Within r²SCAN, rhombohedral cesium strontium trifluoride (R-3c, no. 167) is found to have an atomic volume of 21 A^3/atom. Within MACE-MPA-0 (machine-learned potential), ZnS (P3m1) (+1% biaxial strain in the (11-20) plane) is found to have an atomic volume of 20 A^3/atom. Experiment gives unstrained ZnS (10-layer polytype, P63mc) a volume of 19.76 Å³/atom (diffraction). Within GGA-PBEsol, cubic In4N3P (P-43m, no. 215) is found to have an atomic volume of 18 A^3/atom. rhombohedral Cu3Sr2Ge (R-3m, no. 166) was studied in GGA-PBEsol, where its atomic volume equals 19 A^3/atom. MgPbSeS (I41md) was studied in r²SCAN, where its atomic volume equals 24 A^3/atom. Within PET-OMAD-S (machine-learned potential), HfGaS (P4/nmm) is found to have an atomic volume of 17 A^3/atom. Within r²SCAN, monoclinic Y4PSbBi2 (P2/m, no. 10) is found to have an atomic volume of 29 A^3/atom. Cs3Li2Br5 (Imm2) was studied in MS-PBEl, where its atomic volume equals 37 A^3/atom. tetragonal Cu2Sr2SSeF2 (P4mm, no. 99) was studied in TPSS, where its atomic volume equals 18 A^3/atom. Within Stillinger-Weber (force field), rhombohedral Cd4S2SeTe (R3m, no. 160) is found to have an atomic volume of 28 A^3/atom. tetragonal lanthanum aluminum germanide (I41md, no. 109) was studied in HSE06, where its atomic volume equals 23 A^3/atom. Measurements on LaAlGe (I41md) find a volume of 23.23 Å³/atom (diffraction). Within LDA, orthorhombic stannous selenide (Pnma, no. 62) (+0.8% uniaxial strain along [100]) is found to have an atomic volume of 26 A^3/atom. When unstrained SnSe (Fm-3m) is measured, the volume is 27.27 Å³/atom (diffraction).